Calculated properties

Zn5S2Se3 (Imm2), -2.4% axial strain in the [010] direction
functional: r²SCAN+D3(BJ)-ATM+SOC
calculated band-gap energy: 2.03 eV
expt.: ZnS0.4Se0.6 (alloy, F-43m): band gap = 2.83 eV (film, optical transmittance)

Fe2Cu3 (I4/mmm)
functional: AM05
calculated band-gap energy: 0.00 eV

Pb4GeS3Se2 (I4mm), in the Pb4SnS3Se2 lattice
functional: DFT-r2SCAN
calculated band-gap energy: 0.86 eV

zinc-blende GaN, (110) biaxial strain, ε = -2%
functional: DFT-PBEsol
calculated band-gap energy: 1.81 eV
expt.: unstrained GaN (zincblende, F-43m): band gap = 3.3 eV (0 K, direct)